monoclinic KAsS2 [Cc, no. 9]
functional: rev-vdW-DF2
calculated band gap E_g: 1.82 eV

orthorhombic ScHTeS [Cmc21, no. 36]
functional: HSE06+D3
calculated band gap E_g: 0.79 eV

rhombohedral TlLaSe2 [R-3m, no. 166], start: r²SCAN
functional: GW (G0W0 from r²SCAN)
calculated band gap E_g: 2.41 eV

orthorhombic CsBi2F7 [Cmm2, no. 35]
functional: DFT-HSE06
calculated band gap E_g: 5.37 eV

orthorhombic P5S [Imm2, no. 44]
functional: DFT-HSE06
calculated band gap E_g: 2.02 eV

monoclinic Bi2SnSe4 [C2/m, no. 12]
functional: DFT-HSE06
calculated band gap E_g: 0.75 eV

Cu3GaBr2Cl4 [P31m]
functional: DFT-HSE06
calculated band gap E_g: 2.74 eV

trigonal Zn(IO3)2 [P3, no. 143]
functional: DFT-HSE06
calculated band gap E_g: 4.56 eV
expt.: Zn(IO3)2 (P21): optical gap = 3.9 eV (at room temperature, by optical absorption)

alpha-cristobalite SiO2 [P41212, no. 92]
functional: DD-r²SCANH
calculated band gap E_g: 10.50 eV
expt.: SiO2 (amorphous, fused silica): band gap = 9.0 eV (298 K)

rhombohedral Sr3(BO3)2 [R-3c, no. 167]
functional: DFT-HSE06
calculated band gap E_g: 6.41 eV

cubic K2CoTlH6 [Fm-3m, no. 225]
functional: DFT-HSE06
calculated band gap E_g: 2.58 eV

monoclinic ordered SrHf0.5Zr0.5O3 [P21/c, no. 14]
functional: GW (G0W0 from r²SCAN)
calculated band gap E_g: 6.13 eV